- AsF<sub>5</sub>Fr<sub>2</sub>O (I4mm, no. 107): HSE06 theoretical band gap 5.2 eV
- scheelite-type CaMoO<sub>4</sub> (I4<sub>1</sub>/a, no. 88), pressure: 8 GPa: HSE06 theoretical band gap 5.0 eV; vs expt.: CaMoO4 (tetragonal scheelite, I41/a) at ambient pressure: band gap 3.79 eV (powder, UV-vis diffuse reflectance)
- yttrium scandium indium nitride (YSc<sub>6</sub>InN<sub>8</sub>) (C2/m, no. 12), (001) biaxial strain, ε<sub>∥</sub> = +3%, ε<sub>⊥</sub> = 0: r²SCAN+rVV10 theoretical band gap 0.8 eV
- lithium calcium lutetium fluoride (LiCaLuF<sub>6</sub>) (P3, no. 143): HSE06 theoretical band gap 10.3 eV
- intermetallic Pt<sub>7</sub>Co (Fm-3m, no. 225), at the lattice parameters of Ru<sub>7</sub>Co: r²SCAN theoretical band gap 0.0 eV
- intermetallic PdAu<sub>2</sub>In (P3m1, no. 156): GGA-PBEsol theoretical band gap 0.0 eV
- CO<sub>2</sub> (Pbcn, no. 60): evGW0@PBEsol theoretical band gap 10.9 eV
- BNH2 (P43212), at 2 GPa: rVV10 theoretical band gap 4.5 eV
- Bi2GeN2O2 (P-3m1): mTASK theoretical band gap 2.0 eV
- CuF3 (C2/m), +4.5% shear strain between [010] and [001]: PBEsol+D3 (remark: doubtful: the cell isn't fully relaxed) theoretical band gap 0.6 eV
- AgAlGaNaO<sub>4</sub> (I-4, no. 82), ordering with I-4 symmetry, 100% of pairs unlike: GGA-PBEsol theoretical band gap 1.1 eV
- indium copper oxide (In<sub>4</sub>CuO<sub>7</sub>) (C2/m, no. 12), pressure: 16 GPa: HSE12s theoretical band gap 0.0 eV
- ordered ZrS<sub>0.2</sub>Se<sub>1.8</sub> (P3m1, no. 156), pressure: 4.5 GPa: GFN1-xTB (tight binding) (remark: doubtful: it relaxed to a cell whose proportions differ from the given one's by over 8%) theoretical band gap 0.0 eV
- intermetallic La<sub>2</sub>Pt<sub>8</sub>NiPd (P-6m2, no. 187): HISS theoretical band gap 0.0 eV
- bismuth gold fluoride (BiAuF<sub>6</sub>) (Fm-3m, no. 225): GGA-PBEsol theoretical band gap 0.0 eV
- Sc5GaN6 (C2/m): evGW0@PBEsol theoretical band gap 1.6 eV
- C<sub>5</sub>NbSi<sub>3</sub>Ti (P3m1, no. 156), ε_[0001] = +1%, uniaxial: optB88-vdW theoretical band gap 0.0 eV
- ordered GaSbSe<sub>1.5</sub>Te<sub>1.5</sub> (Imm2, no. 44), at the lattice parameters of Sc<sub>2</sub>Sb<sub>2</sub>Se<sub>3</sub>Te<sub>3</sub>: r²SCAN theoretical band gap 0.0 eV
- manganese tin fluoride (MnSnF<sub>6</sub>) (P-1, no. 2): HSE06 theoretical band gap 4.1 eV
- V2W3O12 (Pbcn): r²SCAN+D3(BJ)-ATM theoretical band gap 0.4 eV
- V4CrMn3 (P4/mmm): r²SCAN theoretical band gap 0.0 eV
- ordered CdS<sub>0.25</sub>Se<sub>0.5</sub>Te<sub>0.25</sub> (Amm2, no. 38), pressure: 8 GPa: GW (G0W0 from r²SCAN) theoretical band gap 1.3 eV
- lanthanum tantalum oxide (LaTaO<sub>4</sub>) (P-4m2, no. 115): PBE0@PBE theoretical band gap 4.6 eV
- calcium lanthanum yttrium telluride (CaLaY<sub>2</sub>Te<sub>4</sub>) (P2/m, no. 10), ε_[001] = +0.8%, uniaxial: HSE06 theoretical band gap 0.0 eV
- CdMgZn3O5 (P1), -1.2% uniaxial strain along [010]: vdW-DF-cx theoretical band gap 0.9 eV
- PbSbAsO6 (P312): HSE06 theoretical band gap 3.4 eV
- C16H11IO (P1): HSE06+D3(BJ) theoretical band gap 2.9 eV
- Bi<sub>2</sub>Ge<sub>3</sub>Te<sub>6</sub> (R3m, no. 160), pressure: 4 GPa: HSE06 theoretical band gap 0.0 eV; vs expt.: Bi2Ge3Te6 (R-3m) at ambient pressure: band gap 0.24 eV (0 K, intrinsic conductivity against temperature)
- TiSHCl (R3m), +0.8% biaxial strain in the (0001) plane: TM theoretical band gap 1.4 eV
- ordered BeHg<sub>0.5</sub>Zn<sub>0.5</sub>Te<sub>0.5</sub>Se<sub>1.5</sub> (Cm, no. 8), (001) in-plane biaxial strain of +0.8%: HSE06 theoretical band gap 1.5 eV
- intermetallic Co<sub>2</sub>MnAl<sub>4</sub> (I4mm, no. 107): HSE03 (remark: not the ground state; doubtful) theoretical band gap 0.0 eV
- intermetallic Cr<sub>5</sub>Co (Cmmm, no. 65): PBEsol+DMFT (remark: not the ground state) theoretical band gap 0.0 eV